Simulation summary

Calculations on In2AgP (Cmcm) with PET-OMAD-S (machine-learned potential) (remark: doubtful: it relaxed to a cell whose proportions differ from the given one's by over 8%) yield a V/N of 21.1 Å³/atom.
With PBEsol, we obtain for NdNi4Sn (Cmmm, no. 65) a V/N of 15.1 Å³/atom.
Calculations on LaIrPd (Imma, no. 74) with PET-MAD-S 1.6 (machine-learned potential) yield a V/N of 19.5 Å³/atom.
Calculations on Ta2Nb4As3Sb3 (Cm, no. 8) with PET-OMAD-S (machine-learned potential) yield a V/N of 19.0 Å³/atom.
With EAM (force field), we obtain for PtNi5Al6 (Cmmm, no. 65) a V/N of 13.4 Å³/atom.
With mBEEF, we obtain for Pb2ZrO2Se2 (I4/mmm, no. 139) a V/N of 20.7 Å³/atom.
Calculations on Mg2PbCl6 (P-31m, no. 162) (+1.5% biaxial strain in the (0001) plane) with r2SCAN yield a V/N of 25.4 Å³/atom.
Calculations on MoAu4 (I4/mmm, no. 139) with r2SCAN yield a V/N of 17.0 Å³/atom.
Calculations on CSe2 (Pa-3) with rVV10 yield a V/N of 18.3 Å³/atom.
With PBEsol, we obtain for Ca2CuF8 (C2/m, no. 12) (+2% biaxial strain in the (010) plane) a V/N of 13.3 Å³/atom.
Calculations on RuNiCu (Imm2) (at 5 GPa) with PET-MAD-S 1.6 (machine-learned potential) yield a V/N of 11.6 Å³/atom.
In the lab, ZrBi (Cmcm) shows a volume of 24.80 Å³/atom (293 K, diffraction). Calculations on ZrBi (P213) with HSE06 yield a V/N of 24.1 Å³/atom.
With LDA, we obtain for Na2BeGeSb2 (P3m1, no. 156) a V/N of 24.4 Å³/atom.
Calculations on Ir3CuN (Pm-3m, no. 221) with PBEsol yield a V/N of 12.9 Å³/atom.
With r2SCAN, we obtain for Pt4Ni3PdAu4Ga4 (I4mm, no. 107) a V/N of 14.5 Å³/atom.
Calculations on RbMg4Sb3 (P4/mmm) (+1% uniaxial strain along [001]) with r2SCAN yield a V/N of 31.6 Å³/atom.